Computed values

Task: estimate the r2SCAN0 result for Au2ZnSiS4 in Pmn2_1, no. 31.
Answer: calculated minimum direct band gap 3.564 eV

Task: estimate the HSE result for SrTe2 in C2/c, no. 15.
Answer: calculated minimum direct band gap 0.888 eV

Task: estimate the r2SCAN0 result for Cd3BeS2Te2 in P3m1 (at 6 GPa).
Answer: calculated minimum direct band gap 1.916 eV

Task: estimate the HSE result for Mg2GeO4 in Imma.
Answer: calculated minimum direct band gap 4.964 eV
When Mg2GeO4 (spinel, Fd-3m) is measured, the optical gap is 5.1 eV (film, spectroscopic ellipsometry).

Q: What does DFT-LDA give for RbCsIn2Se4 in P-6m2, no. 187 (at the lattice parameters of RbCsSc2Se4)?
A: The calculated minimum direct band gap is 1.078 eV.

Q: What does r²SCAN give for NaSnH in P2_1/m, no. 11 (remark: doubtful: the gap is so narrow that the bands may be crossed or inverted)?
A: The calculated minimum direct band gap is 0.143 eV.

Q: What does M06-HF give for Mg4Zn2S4TeSe in Cm, no. 8 (shear strain of +4.5% between the [001] and [010] directions)?
A: The calculated minimum direct band gap is 7.823 eV.

Task: estimate the r²SCAN result for ZnBi2F8 in C2/m, no. 12.
Answer: calculated minimum direct band gap 5.236 eV

Task: estimate the evGW@r2SCAN result for BiScO3 in R3c, no. 161 (at the lattice parameters of BiGaO3).
Answer: calculated minimum direct band gap 4.325 eV

Task: estimate the HSE result for Sn2Ge3S2Se3 in R3m, no. 160 (-2.25% uniaxial deformation along [0001], cell otherwise fixed).
Answer: calculated minimum direct band gap 0.440 eV

Task: estimate the GGA-PBEsol result for LiSiNO in Pmmn (on the lattice of LiTiNO).
Answer: calculated minimum direct band gap 2.961 eV

Task: estimate the HSE12s result for Ti2HgCl4 in C2/m (at 2 GPa).
Answer: calculated minimum direct band gap 0.789 eV

Task: estimate the r2SCAN+D3(BJ) result for Zr3TeSe5 in P31m, no. 157.
Answer: calculated minimum direct band gap 1.183 eV

Task: estimate the MN15-L result for KMgBi in P4/nmm, no. 129.
Answer: calculated minimum direct band gap 0.588 eV
In the lab, it shows a band gap of 0.02 eV (single crystal, 5.2 K, scanning tunnelling spectroscopy).

Task: estimate the HSE result for rock-salt ZnO in Fm-3m, no. 225 (+0.75% strain applied along the [001] axis).
Answer: calculated minimum direct band gap 3.682 eV
In experiments on unstrained ZnO (adamantine, P63mc), the band gap is 3.3 eV (300 K).

Q: What does PBE0 give for Mg2SSe in I-42d, no. 122 (-3% (001) biaxial strain, out-of-plane dimension fixed)?
A: The calculated minimum direct band gap is 4.989 eV.

Task: estimate the GGA-PBEsol result for ZnTe in F-43m (+2.4% uniaxial strain along [110]).
Answer: calculated minimum direct band gap 1.149 eV
Measurements on unstrained ZnTe (sphalerite, F-43m) find a band gap of 2.25 eV (at Γ).

Task: estimate the PBEsol+D3 result for NaGeAs in P3m1, no. 156.
Answer: calculated minimum direct band gap 0.769 eV

Task: estimate the GW (G₀W₀@r2SCAN) result for Mg2Cd2HgTe5 in R3m, no. 160 (-3.6% (0001) biaxial strain, out-of-plane dimension fixed).
Answer: calculated minimum direct band gap 1.652 eV

Q: What does TASK give for PNO2F6 in Cmmm?
A: The calculated minimum direct band gap is 3.849 eV.

Q: What does r2SCANh give for SrClI in P3m1, no. 156?
A: The calculated minimum direct band gap is 5.344 eV.

Task: estimate the HSE result for B3As2Sb in I-4m2, no. 119 (shear strain of +2.25% between the [001] and [110] directions).
Answer: calculated minimum direct band gap 1.522 eV

Q: What does HSE give for MgZnO2 in R3m, no. 160 (at a pressure of 2.5 GPa)?
A: The calculated minimum direct band gap is 3.445 eV.
Experimentally, MgZnO2 (alloy, P63mc) has a band gap of 4.5 eV (film).

Task: estimate the TM result for rock-salt YN in Fm-3m (+3% uniaxial strain along [001]).
Answer: calculated minimum direct band gap 0.595 eV
Measurements on unstrained YN (Fm-3m) find a smallest direct gap of 1.45 eV (powder, optical absorption edge).

Task: estimate the DSH result for BaPb2O3 in Imma, no. 74.
Answer: calculated minimum direct band gap 2.756 eV

Task: estimate the GGA-PBEsol result for Zn2SiO4 in I-42m, no. 121 (+1% strain applied along the [001] axis).
Answer: calculated minimum direct band gap 3.189 eV
Experimentally, unstrained Zn2SiO4 (willemite, R-3) has a band gap of 5.4 eV.

Task: estimate the HSE result for CdSnZn2Te4 in I-4 (-1.5% uniaxial strain along [001]).
Answer: calculated minimum direct band gap 1.883 eV, strain-induced change in total energy 0.448 meV per atom and uniaxial tensile stress (negative in compression) -0.270 GPa

Task: estimate the DFT-LDA result for t-Se (ε_biax = +1.5% in the (0001) plane) (remark: doubtful: it relaxed to a cell whose proportions differ from the given one's by over 8%).
Answer: calculated minimum direct band gap 0.390 eV
Measurements on unstrained Se (P3221) find a smallest direct gap of 1.95 eV (at an unstated temperature).

Task: estimate the r2SCAN0 result for hafnon (HfSiO4).
Answer: calculated minimum direct band gap 8.895 eV

Task: estimate the WC result for CsK3H4 in I4/mmm (+0.8% biaxial strain in the (001) plane).
Answer: calculated minimum direct band gap 2.463 eV

Task: estimate the WC result for cubic antiperovskite Ca3NBi.
Answer: calculated minimum direct band gap 0.330 eV

Task: estimate the HSE result for Li2SrI4 in C2/m, no. 12.
Answer: calculated minimum direct band gap 5.112 eV